Computed values

With PBEsol, we obtain for Tl₄HgCd₃Cl₄ [I-42m] a cell volume per atom of 27.9 A^3/atom.

With GFN1-xTB (tight binding), we obtain for Sn₄Si₃C [P3m1] (+0.75% (0001) biaxial strain) a cell volume per atom of 23.5 A^3/atom.

With PBEsol, we obtain for Al₂RuHf [F-43m] a cell volume per atom of 15.4 A^3/atom.

With PET-OMat-S (machine-learned potential), we obtain for K2NaI3 [Immm] a cell volume per atom of 42.5 A^3/atom.

With PET-OMAD-S (machine-learned potential), we obtain for NiHfSi [Pnma] a cell volume per atom of 14.3 A^3/atom.

With MACE-MPA-0 (machine-learned potential), we obtain for AlMo [Cm] a cell volume per atom of 15.1 A^3/atom.

With r²SCAN+D3(BJ), we obtain for GaS [P6₃/mmc] a cell volume per atom of 17.7 A^3/atom.

Calculations on InZn₃Ba [I4mm] with HSE06 yield a cell volume per atom of 24.7 A^3/atom.

Calculations on Zn₂Au₂LaMg [P-3m1] with revTPSS yield a cell volume per atom of 19.8 A^3/atom.

With PBEsol, we obtain for NbTi₃B₄ [Cm] a cell volume per atom of 10.6 A^3/atom.

Calculations on Cu₅W [C2/m] with r2SCAN yield a cell volume per atom of 12.3 A^3/atom.

Calculations on AuIn₄As₅ [Imm2] with rev-vdW-DF2 yield a cell volume per atom of 28.7 A^3/atom.

Calculations on Sn₃NiBa [I4mm] (+1% (001) biaxial strain) with HSE06 yield a cell volume per atom of 25.7 A^3/atom.

Calculations on AlGaTa₄C₂ [P-6m2] with SOGGA yield a cell volume per atom of 14.0 A^3/atom.

With r²SCAN+D3(BJ), we obtain for Sr₃GeO [Imma] a cell volume per atom of 25.3 A^3/atom. Measurements on Sr3GeO (Pnma) find a volume of 25.73 Å³/atom (diffraction).

With BLYP, we obtain for ScYO₃ [P6₃/mmc] a cell volume per atom of 14.2 A^3/atom.